Calculated properties

## GeO2 [Cc, no. 9]
LDA results
calculated bandgap: 3.02 eV
lab value: GeO2 (amorphous): optical gap = 5.6 eV (absorption edge, fused glass)

## alpha-BiFeO3
r²SCAN results
volume per atom: 12.4 Å³ per atom
lab value: volume = 12.46 Å³/atom (298 K, diffraction)

## Ge5Si [Imm2], -0.5% biaxial strain in the (001) plane
PBEsol results
maximum distance from Ge to its first-shell neighbors: 2.457 angstrom
εzz (z normal to the (001) plane): 0.388 %

## CdInAlO4 [R3m, no. 160], +4.5% shear strain between [11-20] and [0001]
PBE results
electron effective mass m*: 0.21 m₀

## ordered Ge0.25Sn0.75O [P4mm, no. 99]
HSE06@PBE results
calculated direct band gap: 2.339 eV

## Ba2HfZrO6 [Fm-3m, no. 225], +1% biaxial strain in the (001) plane
r²SCAN results
electron effective mass m*: 0.50 m₀

## ZrNiSi2 [Pmn2_1, no. 31]
PBE results
DOS within ~0.2 eV of EF: 0.291 states/eV per atom

## KScN2I2 [P4/mbm, no. 127]
optB86b-vdW results
calculated bandgap: 0.00 eV

## ordered In0.5Al0.5P [P-4m2, no. 115]
PW91 results
calculated bandgap: 1.63 eV
lab value: In0.5Al0.5P (alloy, F-43m): smallest direct gap = 2.69 eV (film, 5 K)

## cubic SrZrO3 [Pm-3m]
PET-OMat-S (machine-learned potential) results
lowest optical-branch frequency at the BZ center (negative for an imaginary mode): -70.08 1/cm

## CuVSSe [Pmm2], -1% biaxial strain in the (001) plane
AM05 results
magnetization M: 0.50 μ_B/atom

## ordered Sc0.75In0.25N [R-3m, no. 166]
PBEsol results
hole eff. mass (directional harmonic avg.): 0.394 m₀